First-principles data

Crystal, Space group, Case, Theory, Remark, Result, measured
Zr₅NbC₆(1 3 1) slab, C2/m, -, r2SCAN meta-GGA, -, electron work function 3.70 eV, -
La₆TaO₁₂, R3̄, -, r2SCAN meta-GGA, -, volume per atom 16.1 Å^3/atom, -
K₂NaAlF₆, Fm3̄m, -, HSE06 hybrid DFT, -, theoretical energy gap 9.51 eV, -
Ca4P2O, I4/mmm, -, derived from diffusion Monte Carlo on cohesion (with LDA's fixed nodes) and from the RPA on formation and cohesion (on r2SCAN's orbitals), -, RPA underestimate of E_coh 0.24 eV atom⁻¹, -
RbNi₂In₉, P6/mmm, -, the RPA on formation and cohesion (on r2SCAN's orbitals), from fcc In, RPA-calculated E_form -0.16 eV atom⁻¹, -
chalcopyrite AgAlTe₂, -, -, r2SCAN+rVV10, -, theoretical energy gap 1.71 eV, band gap = 2.2 eV (chalcopyrite)
simple cubic As, -, no spin, r2SCAN meta-GGA, -, enthalpy of formation 0.16 eV atom⁻¹, "As (γ, yellow, cubic): formation enthalpy = 3.5 kcal/mol, or 0.152 eV/atom (298 K, relative to gray alpha As)"
beta-NiH, -, -, the RPA on a reaction (on r2SCAN's orbitals), -, energy required to liberate one H₂ molecule at the RPA level -0.29 eV per molecule, -
Na₂CrF₄, P2₁/c, -, "r2SCAN+U fit to orders, Monte Carlo", -, Curie temperature from energy mapping 8.0 K, -
Cu₄SnS₄(1 1 0) slab, Pnma, -, r2SCAN meta-GGA, -, electron work function 5.15 eV, -
LiNbO3-type MgSnO₃, -, -, HSE06 hybrid DFT, -, theoretical energy gap 4.14 eV, "MgSnO3 (phase not stated): optical gap = 3.38 eV (film, direct allowed, spray-deposited from 1:1 Mg:Sn solution, annealed at 500 C, Tauc plot)"
La₃Ge₂Si₂, Immm, -, r2SCAN meta-GGA, -, G-modulus 47.3 GPa; Young's modulus of elasticity 117 GPa, -
ZnAu₂(CN)₄, C2/c, -, r2SCAN+rVV10, -, G-modulus 12 GPa; Young's modulus of elasticity 31 GPa, -
NbMnP, Pnma, transition: Néel, "r2SCAN fit to orders, Monte Carlo", from a model that lacks a coupling along its rows, T_N from exchange constants fitted to spin-configuration energies 736 K, Néel temperature = 233 K
Mg₃NbRh₄, Pmmm, -, r2SCAN meta-GGA, -, enthalpy of formation -0.58 eV atom⁻¹, -
CdSb₂O₆, P3̄1m, -, GW (G0W0 from r2SCAN), -, theoretical energy gap 4.05 eV, "optical gap = 3.48 eV (at an unstated temperature, from a diffuse-reflectance Tauc plot, on a powder)"
Li₂CuO₂, Immm, "double counting: following, bands: pbesol, kelvin: 600", PBEsol+DMFT at 600 K, -, magnetic-ion share of the DMFT DOS at the gap edge where that share is smaller (0 if gapless or if a wide band sets the gap) 34 %, -
Mn₂NbS₆, C2/m, -, derived from the RPA on formation and cohesion (on r2SCAN's orbitals), -, "gravimetric heat of formation (RPA, exothermic positive) 1.737 kJ/g", -
Ag₃PTe₄, Pmn2₁, -, r2SCAN+rVV10, -, volume per atom 29.7 Å^3/atom, -
CuGaSeS, I2₁2₁2₁, -, HSE06 hybrid DFT, -, theoretical smallest valence-to-conduction band separation at the same k-point 1.80 eV, CuGaSeS (I-42d): optical gap = 1.92 eV (absorption)
orthorhombic Sb₂Se₃(1 0 0) slab, -, -, r2SCAN+rVV10, -, ionization potential 5.32 eV, "ionisation energy = 5.13 eV (orthorhombic, Pbnm setting, (100) face, XPS valence band edge and secondary electron cut-off)"
In2AlAsSe3, Cm, -, r2SCAN+rVV10, -, G-modulus 19 GPa; Young's modulus of elasticity 47 GPa, -
Pd₂Au₅, C2/c, -, r2SCAN meta-GGA, -, B0 161 GPa, -
Sr₃ZnTa₂O₉, P3̄m1, -, r2SCAN meta-GGA, -, B0 162 GPa, -